Computed values

When trigonal LiInAs [P-3m1, no. 164] is calculated with r2SCAN, the density is 4.770 g/cc, the mean distance to the closest neighbouring atom is 2.657 Å, the lattice parameter a is 4.209 Å, the unit-cell parameter c is 8.925 Å and the ⟨d⟩ from the As site to its 7 NNs is 2.674 Å.
We ran HSE06 on wurtzite cadmium(II) oxide and found that its atomic volume is 16.5 Å³/atom. Experimentally, CdO (Fm-3m) has a volume of 12.95 Å³/atom (diffraction).
When hexagonal ordered Ba0.5Ca0.5As [P-6m2, no. 187] (-1% strain applied along the [1-100] axis) is calculated with optB88-vdW, the total energy per atom referenced to zero strain is 0.540 meV atom⁻¹ and the σ (uniaxial, tension positive) is -0.544 GPa.
We ran r2SCAN on cubic BaY2O4 (barium yttrium oxide) [Fd-3m, no. 227] and found that its lowest optical-branch frequency at the BZ center (negative for an imaginary mode) is 110.7 1/cm, its one-third of the trace of the high-frequency dielectric tensor is 3.651, its polarization-averaged long-wavelength refractive index is 1.911 and its n_e − n_o is 0.000.
We ran r²SCAN+SOC on Tl4AgBr3I2 [C2/m] and found that its calculated bandgap is 2.14 eV.
When rhombohedral SnGe2Sb2Te6 [R3m, no. 160] is calculated with r²SCAN+rVV10 (remark: without LO-TO splitting), the highest phonon wavenumber at q = 0 (without LO–TO splitting) is 186 1/cm.
When tetragonal YAlV2O8 [I-4, no. 82] is calculated with TASK (remark: doubtful), the hole effective mass (harmonic mean over directions) is 1.839 m₀.
When orthorhombic SrAlAuS3 [Cmcm, no. 63] is calculated with PBEsol (remark: doubtful), the average electron effective mass is 0.32 m₀.
We ran MACE-MPA-0 (machine-learned potential) on tetragonal Au2CuSbSe4 [I-42m, no. 121] (external pressure of 0.5 GPa) (remark: without LO-TO splitting) and found that its highest phonon wavenumber at q = 0 (without LO–TO splitting) is 162 1/cm.
We ran SOGGA on Mg2ZrO4 [Pbam] and found that its calculated bandgap is 3.77 eV.
When Cd2HgZnS4 [Amm2] is calculated with PBEsol, the heat of formation is -0.56 eV/atom.
When tetragonal NaCuHgSiS4 [I-4, no. 82] is calculated with r2SCAN, the heat of formation is -0.69 eV/atom.
When L12 Ni3Ge [Pm-3m, no. 221] (+0.8% strain applied along the [111] axis) is calculated with PBEsol, the density of electronic states g(E) within roughly 0.2 eV on either side of the Fermi level is 0.593 states/eV per atom, the average electron speed at the Fermi level is 1.444 10⁵ m/s, the total energy per atom referenced to zero strain is 0.670 meV atom⁻¹ and the σ (uniaxial, tension positive) is 2.415 GPa.
We ran HSE12 on Mg5S2Te3 [I-4m2] (+1.8% shear strain between [110] and [001]) and found that its calculated minimum direct energy gap is 3.413 eV.
We ran PET-OMAD-S (machine-learned potential) on cubic Sr2FeH6 [Fm-3m, no. 225] (remark: without LO-TO splitting) and found that its highest phonon wavenumber at q = 0 (without LO–TO splitting) is 1658 1/cm.
We ran PBEsol on tetragonal CuPt4 [I4/m, no. 87] (+1.6% biaxial strain parallel to (001)) (remark: without LO-TO splitting) and found that its highest phonon wavenumber at q = 0 (without LO–TO splitting) is 183 1/cm.
We ran vdW-DF3-opt2 on cubic ordered Ta0.5Nb0.5V2 [F-43m, no. 216] and found that its atomic volume is 14.8 Å³/atom.
We ran HSE06 on tetragonal MnAlSi [I4/mmm, no. 139] (in the unit cell of MnGaSi) and found that its calculated bandgap is 0.00 eV.
We ran PET-OMAD-S (machine-learned potential) on AgTaCl6 [R-3] and found that its atomic volume is 24.2 Å³/atom.
We ran HSE06 on rhombohedral LuScB2O6 [R-3, no. 148] (+0.5% strain applied along the [0001] axis) and found that its ⟨ε_⊥⟩ is -0.120 %.
When tetragonal Sn3Ge2C [I-4m2, no. 119] is calculated with PET-OMAD-S (machine-learned potential) (remark: without LO-TO splitting), the highest phonon wavenumber at q = 0 (without LO–TO splitting) is 452 1/cm.
We ran Stillinger-Weber (force field) on tetragonal ordered Hg0.2Zn0.8Te [I-4m2, no. 119] and found that its atomic volume is 29.4 Å³/atom.
When orthorhombic Sr2PbO4 (strontium orthoplumbate) [Cmce, no. 64] is calculated with r2SCAN (remark: doubtful), the hole effective mass (harmonic mean over directions) is 0.741 m₀.
We ran PBEsol on cubic SrThF6 [Fm-3m, no. 225] and found that its static ε_r is 5.1.